Task: estimate the GGA-PBEsol result for CuIrAl (space group Pmmm).
Answer: volume 16.1 Å³ per atom

Q: What does PBE+D3(BJ) give for Ga2B4N5As (space group P3m1) (at 1.5 GPa)?
A: The lattice constant a is 2.576 Å, the lattice constant c is 21.77 Å, the density is 4.348 g/cm³, the mean distance to the nearest neighbour is 1.717 Å, the shortest distance from B to its first shell of neighbours is 1.488 Å and the longest distance from B to its first shell of neighbours is 1.570 Å.

Q: What does r²SCAN give for silicon dioxide (space group P3_121)?
A: The theoretical band gap is 6.60 eV.
Experiment gives it a band gap of 9.0 eV (quartz, approximate).

Task: estimate the MACE-MPA-0+D3(BJ) (machine-learned potential) result for manganese(II) selenide (space group Cmc2_1) (+1% uniaxial strain along [010]).
Answer: volume 25.4 Å³ per atom
Experimentally, unstrained MnSe (P63mc) has a volume of 24.70 Å³/atom (diffraction).